First-principles data

Crystal & Symmetry & System & Functional & Volume [Å³/atom] & measured \\
\hline
dhcp gold & - & - & PBEsol & 17.3 & Au (Fm-3m): volume 16.96 Å³/atom (diffraction) \\
Sr3HfZrO7 & I4mm & - & PBE & 15.2 & - \\
Pd$_2$AuIn & Fm-3m & - & r2SCAN & 16.8 & - \\
SnSiGe2 & Pmm2 & at 3 GPa & PET-MAD-S 1.6 (machine-learned potential) & 24.0 & - \\
PtCo$_3$GeSi$_3$ & R3 & - & PBE & 12.2 & - \\
rock-salt scandium nitride & Fm-3m & -2% biaxial strain in the (001) plane & PBE & 11.1 & unstrained ScN (Fm-3m): volume 10.94 Å³/atom (diffraction) \\
MgZnGaAl3O8 & R3m & +0.8% biaxial strain in the (0001) plane & PET-OMat-S (machine-learned potential) & 10.1 & - \\
iridium oxide & Pa-3 & - & PBE & 9.9 & IrO2 (P42/mnm): volume 10.68 Å³/atom (diffraction) \\
Li$_4$TaBiNb$_2$O$_{12}$ & R3 & +3% uniaxial strain along [0001] & SevenNet-l3i5 (machine-learned potential) & 11.4 & - \\
Al$_2$Au & I4/mcm & at 9 GPa & PET-MAD-S 1.6 (machine-learned potential) & 16.2 & Al2Au (Fm-3m) at ambient pressure: volume 18.00 Å³/atom (diffraction) \\
face-centered cubic beryllium & - & - & PET-OMAD-S (machine-learned potential) & 7.9 & Be (P63/mmc): volume 8.11 Å³/atom (diffraction) \\
CoPdB & Fdd2 & - & PBE & 10.8 & - \\
wurtzite zinc sulfide & - & - & r2SCAN & 19.4 & volume 19.81 Å³/atom (diffraction) \\
antifluorite lithium telluride & - & - & RPBE & 24.0 & volume 22.93 Å³/atom (diffraction) \\
ScGa2AlO6 & R3 & - & PBE & 10.2 & - \\
In$_2$Al$_2$N$_3$P & Pmm2 & +1.5% uniaxial strain along [100] & LDA & 14.6 & - \\